First-principles data

- tetragonal Ca6CTeCl6 [P4/mmm]: optB86b-vdW average volume per atom 25.9 A^3/atom
- trigonal ordered Mg0.5Zn1.5CuO3 [P31m]: r²SCAN average volume per atom 11.7 A^3/atom
- Nb8Mo6FeNi [Fmmm], at 9 GPa: PET-MAD-S 1.6 (machine-learned potential) average volume per atom 15.4 A^3/atom
- rhombohedral La2PbHfO6 [R3]: HSE average volume per atom 16.2 A^3/atom
- cubic K2ZrPoO6 [Fm-3m]: PET-MAD-S 1.6 (machine-learned potential) average volume per atom 14.1 A^3/atom
- rhombohedral Ca8InN4 [R-3m]: r²SCAN average volume per atom 26.1 A^3/atom
- tetragonal FeIr9Cu2 [P4/mmm]: GGA-PBEsol average volume per atom 13.5 A^3/atom
- C18H22Al2O4Se2 [P-1]: rVV10 (remark: doubtful: the cell isn't fully relaxed) average volume per atom 10.8 A^3/atom [measured: volume = 11.39 Å³/atom (163 K, diffraction)]
- orthorhombic TiTaIrNi5 [Pmm2]: HSE average volume per atom 12.2 A^3/atom
- orthorhombic Zn5Sc3 [Cmmm]: GGA-PBEsol average volume per atom 16.9 A^3/atom
- In2Al6AsPSb6 [Cm], -3% biaxial strain in the (001) plane: r²SCAN average volume per atom 27.5 A^3/atom
- tetragonal Y2Co5P2 [P4/mmm]: PET-OMat-S (machine-learned potential) average volume per atom 14.2 A^3/atom
- monoclinic Au6In2Sb [C2/m]: r²SCAN (remark: doubtful: it relaxed to a cell whose proportions differ from the given one's by over 8%) average volume per atom 20.3 A^3/atom
- tetragonal NaLaTi2O6 [P4/mmm], -0.8% uniaxial strain parallel to [110]: GGA-PBEsol average volume per atom 11.5 A^3/atom
- hexagonal Ba3As2N [P-62m]: GGA-PBEsol average volume per atom 29.5 A^3/atom
- monoclinic AgAlGeO4 [C2]: r²SCAN average volume per atom 14.3 A^3/atom
- orthorhombic PtPdCu3 [Imm2]: EAM (force field) average volume per atom 12.9 A^3/atom
- hexagonal Na3Sc3Ga2N6 [P-6], (0001) biaxial strain, ε = +0.8%: SevenNet-l3i5 (machine-learned potential) average volume per atom 14.0 A^3/atom
- orthorhombic HfV2N2 [Immm]: r2SCAN+SOC average volume per atom 11.5 A^3/atom
- Sn3Ge12Si [R3m], -0.8% biaxial strain in the (0001) plane: r²SCAN average volume per atom 24.6 A^3/atom
- AlB2-type YB2: HSE average volume per atom 12.0 A^3/atom [measured: volume = 12.12 Å³/atom (diffraction)]
- IrAuS4 [P2/m], +2.25% biaxial strain in the (001) plane: GGA-PBEsol average volume per atom 18.9 A^3/atom
- orthorhombic Gd2NiZn3 [Pmm2]: MACE-MPA-0 (machine-learned potential) average volume per atom 20.3 A^3/atom
- cubic Xe [Fm-3m], under 2 GPa pressure: r2SCAN+D3(BJ) average volume per atom 46.9 A^3/atom
- ZrIrSi [P-62m]: GGA-PBEsol average volume per atom 15.7 A^3/atom
- orthorhombic La2Ag3Pd [Pmm2]: BEEF-vdW average volume per atom 25.2 A^3/atom
- akimotoite (MgSiO3) [R-3], -1.5% uniaxial strain parallel to [1-100]: GGA-PBEsol average volume per atom 8.8 A^3/atom [measured: unstrained MgSiO3 (R-3): volume = 8.75 Å³/atom (diffraction)]
- Hg2ZnS3 [P-3m1]: r²SCAN average volume per atom 19.4 A^3/atom
- Mg5RhCu [P4/mmm]: r²SCAN average volume per atom 18.9 A^3/atom
- trigonal TlPtBiO6 [P312], (10-10) biaxial strain, ε = +0.8%: r²SCAN average volume per atom 13.4 A^3/atom
- Nb3Si5C8 [P3m1], at 8 GPa: GGA-PBEsol average volume per atom 11.3 A^3/atom
- tetragonal Mn2Ga5 [P4/mbm], (110) biaxial strain, ε = +2.4%: r²SCAN (remark: doubtful) average volume per atom 15.5 A^3/atom [measured: unstrained Mn2Ga5 (P4/mbm): volume = 15.19 Å³/atom (293 K, diffraction)]